GeO4Sr2 (Fddd, No. 70) | PET-OMAD-S+D3(BJ) (machine-learned potential) | volume 15.5 Å³ per atom
Se2Sn (P6_3/mmc, No. 194) | r²SCAN+D3(BJ) | volume 24.9 Å³ per atom [experiment: Se2Sn (P-3m1): volume 25.64 Å³/atom (diffraction)]